Computed values

Within PBEsol, NbFe2Co8 in C2/m is found to have a crystal density of 9.270 g/cc, a mean NN distance of 2.416 Å, a lattice parameter a of 12.73 Å, a cell length b of 3.516 Å, a c of 5.624 Å and a β (conventional cell) of 105.8 deg.

Within r2SCAN, rhombohedral TiRuNiSi3 in R3m is found to have a crystal density of 5.513 g/cc, a mean NN distance of 2.376 Å, a lattice parameter a of 3.865 Å, a c of 20.38 Å and a mean distance d_avg of the 10 nearest atoms from the Ti site of 2.643 Å.

orthorhombic LaMn2Si2N in Cmmm (+1% strain along [100], no Poisson relaxation) was studied in PBEsol, where its mean NN distance equals 2.245 Å, its minimum distance from N to its nearest neighbors equals 1.985 Å and its distance from N to its farthest first-shell neighbor equals 1.985 Å.

monoclinic C2H8IN in C2/m was studied in optB88-vdW, where its calculated direct band gap equals 4.564 eV.

Within LDA, trigonal RuCoPbO6 in P312 (uniaxial strain ε = -2.25% along [0001]) is found to have a DOS within ~0.2 eV of E_F of 0.694 states/eV per atom and a largest atomic spin magnetic moment of 0.001 Bohr magnetons.

Within PBEsol, tetragonal Sc4CoCu3 in P4/mmm (biaxial ε_∥ = -1.2%, (001) plane) (remark: doubtful) is found to have a largest atomic spin magnetic moment of 0.446 Bohr magnetons and a ΔE vs. the undeformed cell of 1.738 meV per atom.

Within vdW-DF-C09, SnGe2SSe5 in Cm (+2.4% biaxial strain in the (001) plane) is found to have a calculated E_g of 0.30 eV.

Experimentally, unstrained YPt2B2C (I4/mmm) has a = 3.79, c = 10.71 Å. Within r2SCAN, tetragonal YPt2B2C in I4/mmm (uniaxial strain ε = -1% along [001]) is found to have a lattice parameter a of 3.787 Å, a c of 10.70 Å, a crystal density of 11.10 g/cc, a mean NN distance of 1.928 Å, a minimum distance from C to its nearest neighbors of 1.466 Å and a distance from C to its farthest first-shell neighbor of 1.466 Å.

Within HISS, tetragonal Pt2NiZn in I4/mmm (ferromagnetic configuration) is found to have a calculated E_g of 0.00 eV.

Within HSE06, monoclinic fergusonite LuNbO4 (biaxial ε_∥ = +3%, (001) plane) is found to have a calculated E_g of 5.50 eV.

Within MS-PBEl, FeNb2Ga2 in P4/mbm is found to have an E_form of -0.25 eV per atom.

Within r2SCAN, tetragonal CoPdAs in P4/nmm is found to have an E_form of -0.31 eV per atom.

hexagonal CuCrS2 in P63/mmc was studied in HSE06, where its magnetic moment per atom equals 0.75 Bohr magnetons per atom.

Within PBEsol, Nb2C in P-3m1 (+2% biaxial strain in the (11-20) plane) is found to have a DOS within ~0.2 eV of E_F of 0.472 states/eV per atom, a mean carrier speed at the Fermi energy of 2.780 10⁵ m/s, a ΔE vs. the undeformed cell of 15.25 meV per atom and an average in-plane stress (tensile positive) of 8.664 GPa.

tetragonal CsBe4As3 in P4/mmm was studied in AM05, where its E_form equals -0.21 eV per atom.

monoclinic NaSbSe2 in C2/c (fixed NaSbS2 cell) was studied in PBEsol, where its G_H equals 22.93 GPa, its Hill Young's modulus E_H equals 57.56 GPa, its isotropic Poisson ratio (VRH) equals 0.255, its polycrystalline longitudinal sound velocity equals 3.574 km s⁻¹, its speed of sound (shear waves, polycrystal) equals 2.049 km s⁻¹ and its elastic Debye temperature θ_D equals 238.3 K.

orthorhombic Zr2PtNi in Amm2 was studied in LAK, where its DOS within ~0.2 eV of E_F equals 0.503 states/eV per atom and its mean carrier speed at the Fermi energy equals 3.959 10⁵ m/s.

Pd6NiAu in P4/mmm (spins alternating (100) planes) was studied in r2SCAN, where its volume per atom equals 14.9 Å3/atom.

Within PET-OMat-S (machine-learned potential), monoclinic Ni3As2Te2 in C2/m is found to have a lowest Γ-point phonon frequency excluding acoustic modes (imaginary reported as negative) of 64.61 1/cm.

Within PBEsol, rhombohedral ScGe3O6H3 in R3m is found to have a volume per atom of 13.5 Å3/atom.

Experiment gives SiC (3C, F-43m) a smallest direct gap of 6.0 eV (298 K). Experiment gives SiC (α, P63mc) a hole mass of 1 m_e (weighted average). Within HSE06, trigonal SiC in P3m1 is found to have a calculated direct band gap of 3.857 eV and a hole effective mass m_h* harmonically averaged over directions of 0.530 mₑ.

Within r2SCAN, hexagonal CsPbGeO3F in P-6m2 is found to have a hole effective mass m_h* harmonically averaged over directions of 1.031 mₑ.

Within PBEsol, tetragonal Ti5MoRu4 in P4/mmm is found to have a calculated E_g of 0.00 eV.

Within r2SCAN+D3(BJ), orthorhombic C6H6O7 in P212121 (external pressure of 2 GPa) (remark: doubtful) is found to have a conduction-band effective mass of 4.80 mₑ.